| crystal | space group | system | theory | remark | result | observed |
|---|---|---|---|---|---|---|
| chlorargyrite (AgCl) | - | - | PBEsol+D3 | - | computed band gap 0.72 eV | band gap 3.33 eV |
| HfS | I4_1md | - | DFT (LDA) | - | lowest optical phonon at the zone centre (negative if imaginary) 130.3 cm⁻¹ | - |
| NWZr | Imma | fixed TiWN cell | DFT-PBEsol | - | electron-phonon coupling constant λ 0.344; electrons' mean free path at 300 K 8.220 nm | - |
| NiRhTaZn | I-4m2 | - | hybrid DFT (HSE06) | - | computed band gap 0.00 eV | - |
| CoIn2NiSb2 | R3m | (10-10) plane strained biaxially by -0.5% | DFT (LDA) | - | density of states within about 0.2 eV of the Fermi level 0.390 states/eV per atom | - |
| Ge2NbSc2Ti | P-4m2 | - | hybrid DFT (HSE06) | - | computed band gap 0.00 eV | - |
| BaBeGeO4 | Cm | - | DFT (r2SCAN) | - | volume 14.4 Å³ per atom | - |
| Br4C2S2 | P2_1/c | - | r2SCAN+D3(BJ) | - | formation energy 0.11 eV per atom | - |
| MnB | Cmcm | - | hybrid DFT (HSE06) | - | net magnetic moment 1.47 μB per atom | saturation moment per atom 0.77 μB (10 K, vibrating-sample magnetometry) |
| N2TiZr | Pmmn | - | hybrid DFT (HSE06) | doubtful: it includes the strain energy of another functional's geometry | formation energy -1.78 eV per atom | - |
| AgAsMgO4 | Cmcm | - | hybrid DFT (HSE06) | - | computed band gap 2.92 eV | - |
| As6Ga7N | R3 | - | DFT-PBEsol | doubtful: the gap is so narrow that the bands may be inverted | mean electron effective mass 0.02 electron masses | - |
| Br2CdI2Pb | C2/m | [010]–[001] shear strain: +1.12% | HISS | - | computed band gap 3.77 eV | - |
| Sc3C2 | P-3m1 | at 15 GPa | hybrid DFT (HSE06) | - | density of states within about 0.2 eV of the Fermi level 0.182 states/eV per atom | - |
| Fe2OsRuSi4Sr2 | C222 | - | DFT (LDA) | not the ground state | computed band gap 0.00 eV | - |
| As2Cu2EuSr | P-3m1 | fixed SrCaCu2As2 cell | DFT-PBEsol | - | lowest optical phonon at the zone centre (negative if imaginary) 90.32 cm⁻¹ | - |
| Al4As3Sb | Pm-3m | - | DFT (LDA) | - | density of states within about 0.4 eV of the Fermi level 0.412 states/eV per atom; shear modulus (Hill average) 20.90 GPa; Young's modulus (Hill average) 57.85 GPa; highest zone-centre vibration of the computed cell 306.5 cm⁻¹; Poisson's ratio (Hill average) 0.384; longitudinal speed of sound in a polycrystal 4.737 km/s | - |
| Al2GdPt5 | I4/mmm | - | DFT (r2SCAN) | - | net magnetic moment 0.88 μB per atom | - |
| Al4As3Bi | Amm2 | - | DFT (r2SCAN) | - | lowest optical phonon at the zone centre (negative if imaginary) 46.49 cm⁻¹ | - |
| PbSe2 | I4/mcm | uniaxial [100] strain of +1.5% | DFT (r2SCAN) | - | lattice constant c 7.794 Å; density 7.391 g/cm³; mean distance to the nearest neighbour 2.646 Å; shortest distance from Se to its first shell of neighbours 2.378 Å; longest distance from Se to its first shell of neighbours 2.378 Å; mean transverse strain -0.621 % | unstrained PbSe2 (I4/mcm): a = 6.427, c = 7.703 Å (powder X-ray diffraction) |
| Ag8ScZr | P4/m | - | MS0 | - | density of states within about 0.4 eV of the Fermi level 0.247 states/eV per atom; energy of mixing from ZrAg4 and ScAg4 in the I4/m structure -9.290 meV/atom | - |
| AlBaGaSe4 | P4/nbm | (001) plane strained biaxially by +1.5% | r2SCAN+D3(BJ)-ATM+SOC | - | computed band gap 2.33 eV | - |
| CsCl-type CuPd | - | - | DFT (r2SCAN) | - | electron-phonon coupling constant λ 0.100; electrons' mean free path at 300 K 34.47 nm | - |
| CFLaN2 | P2_1/m | - | DFT-PBEsol | - | volume 13.1 Å³ per atom | - |